Calculations on chalcopyrite MgGeAs2 with HSE yield a volume of 24.7 Å³/atom. With r²SCAN, we obtain for Nb5TiCN5 (space group P3m1) a volume of 10.8 Å³/atom. Calculations on CaZrP2 (space group R-3m) with r²SCAN yield a volume of 21.3 Å³/atom. With MS1, we obtain for InGaS2 (space group I4/mcm) a volume of 23.3 Å³/atom. With SevenNet-l3i5 (machine-learned potential), we obtain for MnCuP4 (space group P2/m) a volume of 13.9 Å³/atom. With r²SCAN, we obtain for Zn5S2SeTe2 (space group R3m) a volume of 23.7 Å³/atom. Calculations on NaBiSn2O6 (space group Imm2) with r²SCAN+D3(BJ)-ATM yield a volume of 12.7 Å³/atom. Calculations on MgCdSe2 (space group R3m) with GGA-PBEsol yield a volume of 27.2 Å³/atom. Calculations on CoB (space group Pnma) ((010) in-plane biaxial strain of +1.5%) with HSE yield a volume of 7.5 Å³/atom. Measurements on unstrained CoB (Pnma) find a volume of 7.86 Å³/atom (diffraction). Calculations on Ge2N2O (space group Cmc2_1) (uniaxial strain ∥ [010]: +2%) with BLYP yield a volume of 15.0 Å³/atom. When unstrained Ge2N2O (Cmc21) is measured, the volume is 13.68 Å³/atom (diffraction). Calculations on TiPdSi (space group P6_3mc) with LAK yield a volume of 15.6 Å³/atom. With r²SCAN, we obtain for Sn3Ge2 (space group Imm2) (0.5 GPa) a volume of 29.8 Å³/atom. Calculations on Nb2Mo (space group P4/mmm) with HSE yield a volume of 16.9 Å³/atom. Calculations on SrCo2Ge2 (space group Fmmm) with GGA-PBEsol yield a volume of 16.9 Å³/atom. Calculations on CdSnZn2Te4 (space group C2/m) with r²SCAN yield a volume of 26.5 Å³/atom. Calculations on Pt2CuGa2 (space group P-3m1) with rev-vdW-DF2 yield a volume of 16.1 Å³/atom.